Simulation summary

Calculations on a tin-on-indium substitution (Sn_In) (6-fold site) in InSe (indium(II) selenide) (Pmmn) (on 1 of 12 sublattice sites) with r2SCAN yield a cell length a of 4.139 Å, a b-axis lattice constant of 14.87 Å, a lattice constant c of 5.513 Å, a ⟨d⟩ from the doped site to its 6 NNs of 3.036 Å and a relative change in volume per atom of 0.793 %.
Calculations on KV₃O₈ (potassium trivanadate) (P2₁/m) with r2SCAN yield a cell length a of 5.002 Å, a b-axis lattice constant of 8.396 Å and a lattice constant c of 7.703 Å. Measurements on it find a = 4.974, b = 8.379, c = 7.636 Å (powder XRD, on the paper's own axes).
Calculations on Al₂Te₂BrI (Cm) with r2SCAN+D3(BJ) yield a cell length a of 15.49 Å, a b-axis lattice constant of 4.108 Å and a lattice constant c of 7.334 Å.
Calculations on RhRu₂Ta (P4/mmm) with r2SCAN yield a cell length a of 3.854 Å and a lattice constant c of 3.898 Å.
With HSE06, we obtain for a carbon-on-germanium substitution (C_Ge) in GeSe₂ (germanium(IV) selenide) (I4̄2d) (on 1 of 10 sublattice sites) a cell length a of 5.974 Å, a lattice constant c of 9.356 Å, a ⟨d⟩ from the doped site to its 4 NNs of 1.980 Å and a relative change in volume per atom of -2.953 %.
Calculations on a scandium-on-tantalum substitution (Sc_Ta) in Al₃RhTa₂ (P6₃/mmc) (on 1 of 12 sublattice sites) with r2SCAN yield a cell length a of 5.157 Å, a lattice constant c of 8.002 Å, a ⟨d⟩ from the doped site to its 16 NNs of 3.035 Å and a relative change in volume per atom of 0.970 %.
Calculations on Cu₂SrO₃ (Cmmm) with r2SCAN yield a cell length a of 3.929 Å, a b-axis lattice constant of 11.48 Å and a lattice constant c of 3.511 Å. As measured, it has a = 3.93 Å (290 K, powder X-ray diffraction, on the paper's own axes).
Calculations on a lanthanum-on-molybdenum substitution (La_Mo) (site 1 of 2) in delta3-molybdenum mononitride (on 1 of 16 sublattice sites) with r2SCAN yield a cell length a of 5.841 Å, a lattice constant c of 5.687 Å, a ⟨d⟩ from the doped site to its 6 NNs of 2.403 Å and a relative change in volume per atom of 4.568 %.
With PBEsol, we obtain for an arsenic-on-silicon substitution (As_Si) in X1-gadolinium orthosilicate (on 1 of 4 sublattice sites) a cell length a of 9.210 Å, a b-axis lattice constant of 6.957 Å, a lattice constant c of 6.734 Å, a ⟨d⟩ from the doped site to its 4 NNs of 1.814 Å and a relative change in volume per atom of 1.766 %.
With r2SCAN, we obtain for Ag₅Pt₇ (Cm) a cell length a of 9.328 Å, a b-axis lattice constant of 2.786 Å and a lattice constant c of 14.94 Å.
With r2SCAN, we obtain for CoRh₂Ru (P4/mmm) a cell length a of 2.676 Å and a lattice constant c of 7.336 Å.
With r2SCAN, we obtain for MoRu3Al2 (P4/mmm) a cell length a of 3.001 Å and a lattice constant c of 9.162 Å.
With PBEsol, we obtain for VTaTi₂O₈ (Imm2) a cell length a of 6.522 Å, a b-axis lattice constant of 6.563 Å, a lattice constant c of 5.931 Å, a density of 5.960 g/cm^3, an average nearest-neighbour interatomic distance of 1.953 Å and an average distance between Ti and its 6 nearest neighbours of 1.967 Å.
With r2SCAN, we obtain for a bismuth-on-antimony substitution (Bi_Sb) (next to 1 Al and 3 In) in AlInPSb (P3m1) (on 1 of 18 sublattice sites) a cell length a of 4.249 Å, a lattice constant c of 14.06 Å, a ⟨d⟩ from the doped site to its 4 NNs of 2.764 Å and a relative change in volume per atom of 0.205 %.
Calculations on Ba5Au2O8 (I4/mmm) with r2SCAN yield a cell length a of 8.666 Å and a lattice constant c of 7.005 Å.
Calculations on a beryllium-on-indium substitution (Be_In) in InPd₃ (Pm3̄m) (on 1 of 8 sublattice sites) with r2SCAN yield a cell length a of 3.975 Å, a ⟨d⟩ from the doped site to its 12 NNs of 2.742 Å and a relative change in volume per atom of -1.748 %.